Computed values

With PBE+U, we obtain for triclinic Co4FeO5 [P-1] a magnetization M of 0.00 μ_B/atom.
With r²SCAN, we obtain for orthorhombic VNiK3O4 [Cmcm] a magnetization M of 0.14 μ_B/atom.
Calculations on monoclinic RuHfPb2O6 [C2/m] with LDA yield a magnetization M of 0.20 μ_B/atom.
With PBEsol, we obtain for trigonal Ni9Fe2Mn [P-3m1] (+0.75% biaxial strain parallel to (0001)) a magnetization M of 1.19 μ_B/atom.
With WC, we obtain for hcp Ni [P63/mmc] a magnetization M of 0.61 μ_B/atom. Experiment gives Ni (Fm-3m) a saturation moment per atom of 0.606 μB (at absolute zero).
Calculations on tetragonal FeSrCO2 [P4/mmm] (FM spin arrangement) with PBE yield a magnetization M of 0.34 μ_B/atom.
With r²SCAN, we obtain for monoclinic VRbGe3O8 [Cm] a magnetization M of 0.00 μ_B/atom.
Calculations on monoclinic TiMo2HfO8 [P2/m] (+0.5% [001] uniaxial strain) with r²SCAN yield a magnetization M of 0.33 μ_B/atom.
Calculations on trigonal PdMnTe2 [P-3m1] (-1.5% [0001] uniaxial strain) with LAK yield a magnetization M of 0.91 μ_B/atom.
Calculations on rhombohedral Co3Fe3Si2 [R3m] with PBE+D2 yield a magnetization M of 1.33 μ_B/atom. As measured, Fe1.5Co1.5Si (alloy, Fm-3m) has a saturation moment per atom of 1.405 μB (1.8 K, SQUID magnetometry).
With PBEsol, we obtain for tetragonal PbMnCu2S4 [I-42m] a magnetization M of 0.38 μ_B/atom.
With r²SCAN, we obtain for tetragonal MoNiSr2O6 [I4/m] a magnetization M of 0.00 μ_B/atom.
With HSE06, we obtain for monoclinic Cr2Cs4S5 [Cm] a magnetization M of 0.55 μ_B/atom.
Calculations on cubic AlFe2Mo [Fm-3m] with PBE yield a magnetization M of 0.19 μ_B/atom.
With PBE+U, we obtain for monoclinic Fe2SO4 [P21/c] a magnetization M of 0.00 μ_B/atom.
Calculations on trigonal Mn6Fe3GeSi2 [P-3m1] (-0.75% biaxial strain parallel to (0001)) with WC yield a magnetization M of 0.54 μ_B/atom.
Calculations on Ni5TlF12 [Cmmm] with PBE+U yield a magnetization M of 0.09 μ_B/atom.
With PBE+U, we obtain for orthorhombic CrKCsF5 [Cmcm] a magnetization M of 0.38 μ_B/atom.
Calculations on monoclinic Cu2TiZr [Cm] (+1% [001] uniaxial strain) with PBEsol yield a magnetization M of 0.00 μ_B/atom.
With r²SCAN, we obtain for cubic Li3IrN [Pm-3m] a magnetization M of 0.57 μ_B/atom.
With r²SCAN, we obtain for CsBaVF7 [Cmcm] a magnetization M of 0.10 μ_B/atom.
With LDA, we obtain for CoNi3 [R-3m] (-1% uniaxial strain along [0001]) a magnetization M of 0.83 μ_B/atom. In the lab, unstrained Co0.25Ni0.75 (alloy, Fm-3m) shows a saturation moment per atom of 0.89 μB.
With r²SCAN, we obtain for rhombohedral VAuO2 [R-3m] (FM spin arrangement) a magnetization M of 0.26 μ_B/atom.
Calculations on Ti3VO8 [P-4m2] (-3% uniaxial strain along [001]) with LDA yield a magnetization M of 0.08 μ_B/atom.
Calculations on rhombohedral Al2Mn3V [R-3c] with PBE yield a magnetization M of 0.65 μ_B/atom.
With PBEsol, we obtain for hexagonal V2SrBaO6 [P-6m2] (↑↓↑↓ spin stacking of (0001) planes) a magnetization M of 0.00 μ_B/atom.
With PBE+U, we obtain for monoclinic NiFe2Na3O6 [C2/m] a magnetization M of 0.92 μ_B/atom.
With rSCAN, we obtain for orthorhombic Cu2FeMo [Pmmm] a magnetization M of 0.00 μ_B/atom.
Calculations on Mo2Ni3Si [P63/mmc] with PBE yield a magnetization M of 0.00 μ_B/atom.
With PBEsol, we obtain for tetragonal Fe2CdO4 [I41/amd] (+1% biaxial strain parallel to (001)) a magnetization M of 0.00 μ_B/atom.
With r2SCAN+rVV10, we obtain for Heusler SnRh2Mn [Fm-3m] a magnetization M of 1.26 μ_B/atom. Experiment gives SnRh2Mn (Fm-3m) a saturation moment per atom of 0.775 μB (L21, spontaneous magnetisation at 4.2 or 5 K).
With PBE+U, we obtain for cubic Sn4Mn3CaO12 [Im-3] a magnetization M of 0.25 μ_B/atom.